{"formula": "Mg-Ti-Zn compound MgTiZn2", "sg": "Fm-3m", "xc": "mBEEF", "remark": "doubtful: it includes the strain energy of another functional's geometry", "energy of formation [eV per atom]": -0.1}
{"formula": "ZnSe", "sg": "Pmmn", "experimental value": "ZnSe (F-43m): volume 22.76 Å³/atom (diffraction)", "xc": "DFT (r2SCAN)", "volume [Å³ per atom]": 25}
{"formula": "Cl4ORuTl", "sg": "C2/m", "case": "ultrathin sheet, N = 2 layers", "xc": "optPBE-vdW", "density of states within about 0.2 eV of the Fermi level [states/eV per atom]": 0.415}
{"formula": "BCU", "sg": "Cmcm", "case": "(100) surface, t_film = 5.4 Å", "xc": "DFT (r2SCAN)", "mean distance to the nearest neighbour [Å]": 1.808, "distance between the film's outermost nuclei [Å]": 3.351, "shortest distance between two atoms [Å]": 1.589}